Computed values

We ran r2SCAN on BaDyAgSe₃ in No. 63 and found that its bulk modulus is 48 GPa.

When NaGdOs3Si3 in P4/nmm is calculated with r2SCAN, the bulk modulus is 97 GPa.

We ran r2SCAN on Fe₂Au in No. 139 and found that its bulk modulus is 162 GPa.

When GeSe in No. 29 is calculated with r2SCAN+D4, the bulk modulus is 25 GPa. Measurements on GeSe (Pnma) find a bulk modulus of 37.9 GPa.

We ran r2SCAN+rVV10 on As4S3 in R3m and found that its bulk modulus is 12 GPa. In experiments on As4S3 (β, Pnma), the bulk modulus is 17 GPa (298 K, isothermal).

We ran r2SCAN on Er₃Ni₁₃B₂ in No. 191 and found that its bulk modulus is 176 GPa.

We ran r2SCAN on Li₂Zn₃Sn₂S₈ in No. 81 and found that its bulk modulus is 46 GPa.

When Bi12SnO19 in R3 is calculated with r2SCAN+rVV10, the bulk modulus is 49 GPa.